First-principles data

According to r2SCAN meta-GGA, Cu as a dilute alloying solute in V4Si2C in Pbam, #55 has a Cu solution enthalpy of 0.92 eV, a Cu dissolution enthalpy under solute-saturated conditions of 0.95 eV, a volume change per Cu solute atom of -0.2 Å3 and a solution enthalpy difference (at saturation minus from the element) of 0.03 eV. According to r2SCAN+rVV10, Cd14GeSe16 in Cm, #8 has a shear modulus of 14 GPa and an elastic modulus of 38 GPa. At the r2SCAN meta-GGA level, a (010) slab of ScNiAl2 intermetallic in Cmcm, #63 shows an adsorption energy of intact CH4 (r²SCAN) of -0.30 eV. According to r2SCAN meta-GGA, Sr2Bi intermetallic in I4/mmm, #139 has a shear modulus of 20 GPa and an elastic modulus of 49 GPa. According to r2SCAN0, Pd7BaClF15 in R3, #146 has an atomic volume of 14 Å^3/atom. At the r2SCAN meta-GGA level, Hf5Zr2N2 (hafnium zirconium nitride) in C2/m, #12 shows a mass per unit volume of 11.20 g/cm³, an energy relative to competing phases of 99 meV atom⁻¹, a cohesion energy of 6.70 eV/atom and a D(EF) of 0.86 per eV per atom. According to r2SCAN meta-GGA, KZr2N3 (potassium zirconium nitride) in I4/mmm, #139 has an incompressibility of 152 GPa. At the HSE06 hybrid DFT level, Al5AgSe4S4 in F-43m, #216 shows an E_f of -1.0 eV/atom. At the derived from HSE06, and from the study of self-trapping (r2SCAN, with the carrier's self-interaction removed), with any spin-orbit correction level, Al8SrK7O15N in P-1, #2 shows a calculated band gap (including any spin-orbit correction) minus the self-trapped hole level depth of 1.74 eV. According to r2SCAN meta-GGA, InGa2P3 (indium gallium phosphide) in Cc, #9 has a magnetic moment of 0.0 μB/atom. According to r2SCAN+rVV10, In2Se2S in R3m, #160 has an E_f of -0.7 eV/atom. At the r2SCAN+rVV10 level, a hydrogen interstitial in BeAl2SnAs4 (beryllium aluminum tin arsenide) in Pmn2_1, #31 (remark: may include the filling of a band) shows an interstitial hydrogen binding energy of -1.66 eV. According to r2SCAN+rVV10, MnHf3Se7 (manganese hafnium selenide) in R-3, #148 has a maximum local magnetic moment of 4.24 Bohr magnetons, a μ0M of 0.00 T and a ferromagnetic stabilization energy relative to the lowest competing magnetic order of -5 meV per magnetic atom. At the r2SCAN meta-GGA level, Ruddlesden–Popper TiLaLiO4 shows a self-trapping energy EST of a hole of 0.41 eV and a self-trapped hole level depth of 1.02 eV. At the HSE06 hybrid DFT level, chalcopyrite SnZnAs2 shows a calculated min. direct gap of 0.76 eV and a calculated Eg (with SOC) of 0.64 eV. As measured, SnZnAs2 (I-42d) has a band gap of 0.73 eV (chalcopyrite, 300 K) and a band gap of 0.7 eV. According to r2SCAN meta-GGA, Pa3SbN4 in P4/mmm has an atomic volume of 17 Å^3/atom. According to r2SCAN meta-GGA, a (201) slab of SrTa2O6 (strontium tantalum oxide) in Pnma, #62 has a semi-local DFT electron affinity (EA) of 2.68 eV and a semilocal IP of 6.47 eV. According to r2SCAN meta-GGA, FePd7 intermetallic in I4/mmm, #139 has a calculated bandgap of 0.0 eV. According to r2SCAN meta-GGA, Co4Fe2SiAs in P4/mmm, #123 has an incompressibility of 192 GPa. At the r2SCAN meta-GGA level, CsB4O6 in P2_1/c, #14 shows an E_f of -2.4 eV/atom. At the r2SCAN meta-GGA level, Ti3Cu2Hg2Zn2 intermetallic in I4/mmm, #139 (remark: the magnetic order is undecided) shows a maximum local magnetic moment of 0.71 Bohr magnetons, a μ0M of 0.22 T, an absolute spin polarisation at the Fermi level of 7 % and a ferromagnetic stabilization energy relative to the lowest competing magnetic order of 1 meV per magnetic atom. According to r2SCAN meta-GGA, Rb2VSe3 (rubidium vanadium selenide) in C2/m, #12 has a mass per unit volume of 3.71 g/cm³, an energy relative to competing phases of 2 meV atom⁻¹ and a cohesion energy of 3.55 eV/atom. At the r2SCAN meta-GGA level, Mn12Al14Pb3 intermetallic in P4/mmm, #123 shows a maximum local magnetic moment of 3.17 Bohr magnetons, a μ0M of 0.00 T, an absolute spin polarisation at the Fermi level of 0.00 % and a ferromagnetic stabilization energy relative to the lowest competing magnetic order of -28 meV per magnetic atom. At the r2SCAN meta-GGA level, cubic perovskite ZrBaO3 shows a shear modulus of 101 GPa and an elastic modulus of 250 GPa. As measured, it has a shear modulus of 97.2 GPa (polycrystal, 96% dense, 298 K) and a Young's modulus of 240.5 GPa (polycrystal, 96% dense, 298 K).